Calculated properties

Task: estimate the r2SCAN meta-GGA result for orthorhombic LaPd2Ga in Pnma.
Answer: calculated E_g 0.00 eV

In the lab, Li2MgGeO4 (orthorhombic Pmn2_1, Pmn21) shows a band gap of 5.47 eV (powder, 300 K, diffuse reflectance spectroscopy).
Q: What does HSE06 hybrid DFT give for monoclinic lithium magnesium germanate in P2/c?
A: The calculated E_g is 6.09 eV.

Q: What does DFT (PBE) give for orthorhombic lithium hydrogen selenide in Ama2?
A: The calculated E_g is 2.66 eV.

Task: estimate the HSE06 hybrid DFT result for monoclinic Na4VO4F in P21.
Answer: calculated E_g 5.80 eV

Task: estimate the r2SCAN meta-GGA result for cubic Sr3Bi2Si3O12 in Ia-3d.
Answer: calculated E_g 3.49 eV

Q: What does HSE06 hybrid DFT give for Li2Si2O5 in Ccc2?
A: The calculated E_g is 7.13 eV.

Task: estimate the HSE06 hybrid DFT result for tetragonal Li2MgHgAs2 in P-4m2.
Answer: calculated E_g 0.75 eV

Q: What does HSE06 hybrid DFT give for monoclinic NiFeO(PO4) in C2/c?
A: The calculated E_g is 3.16 eV.